DFT results

| Compound | Symmetry | Case | Functional | Remark | Computed band gap [eV] | measured |
|---|---|---|---|---|---|---|
| AuGa2 | Fm-3m, cubic | - | r2SCAN+D3(BJ) | - | 0.00 | band gap 0 eV (CaF2 type, a metal, no gap) |
| chalcopyrite silver aluminum telluride | - | - | WC | - | 1.07 | band gap 2.27 eV (chalcopyrite, direct) |
| 2H-MoSSe | P63mc | - | GW (G₀W₀@PBEsol) | - | 1.10 | MoSSe (P3m1): optical gap 1.78 eV (film, 1 layer, 0 K, photoluminescence of the neutral exciton) |
| Li2O | Fm-3m | at 10 GPa | PBE0@PBE | - | 7.57 | Li2O (Fm-3m) at ambient pressure: band gap 8.0 eV (single crystal) |
| NaCl-type barium telluride | - | +0.75% uniaxial strain along [001] | LDA | - | 1.44 | - |
| BeZnS2 | P-4m2, tetragonal | +1% uniaxial strain along [100], other dimensions held | r2SCAN0 | - | 5.03 | - |
| ringwoodite (magnesium orthosilicate) | - | at 5 GPa | HSE06@PBE | - | 7.23 | Mg2SiO4 (forsterite, Pnma) at ambient pressure: band gap 8.8 eV (298 K, approximate value) |
| B1 lead selenide | - | +1.5% uniaxial strain along [001] | LDA | doubtful: the gap is so narrow that the bands may be crossed or inverted | 0.03 | unstrained PbSe (halite, Fm-3m): band gap 0.26 eV (298 K) |
| Al3NP2 | Imm2, orthorhombic | - | HSE06@PBE | - | 1.07 | - |
| Ru3Ir | P-6m2, hexagonal | - | PBE | - | 0.00 | - |
| rock-salt lanthanum phosphide | - | at 4 GPa | PBEsol | - | 0.00 | - |
| 3C-silicon carbide | F-43m, cubic | +1% uniaxial strain along [110] | revPBE+D3(BJ) | - | 1.25 | unstrained SiC (3C, F-43m): band gap 2.36 eV (300 K) |
| MgPbS2 | P4/mmm | - | r2SCAN | doubtful: the gap is so narrow that the bands may be crossed or inverted | 0.04 | - |
| InGaAlN3 | P3m1, trigonal | - | HSE06@PBE | - | 1.94 | - |
| half-Heusler TiNiGe | - | - | GW (G₀W₀@PBE) | - | 0.97 | - |
| CaAl2Ga2 | P-3m1, trigonal | - | optB88-vdW | - | 0.00 | - |
| lithium iodide | Fm-3m, cubic | - | PBE | - | 4.24 | band gap 6.0 eV |
| hexagonal zinc sulfide | - | - | HSE06@PBE | - | 3.50 | band gap 3.91 eV (2H, 2 K, gap at Gamma) |
| zinc-blende CdSe | F-43m | - | GW (G₀W₀@PBE) | - | 1.27 | band gap 1.7 eV (zincblende, 300 K) |
| LiBC | P63/mmc | +1% uniaxial strain along [1-100] | HSE06@PBE | - | 1.60 | - |
| aluminum arsenide | - | at 1 GPa | HSE06@PBE | - | 2.08 | AlAs (zinc blende, F-43m) at ambient pressure: band gap 2.1 eV (photoresponse of surface barrier contact) |
| L12 Pt3Sn | Pm-3m | at 3 GPa | PBEsol | - | 0.00 | - |
| AlBN2 | P-4m2 | - | HSE06@PBE | - | 3.89 | - |
| copper disulfide | Pa-3, cubic | - | revTPSS | - | 0.00 | band gap 0 eV (pyrite, a metal, no gap) |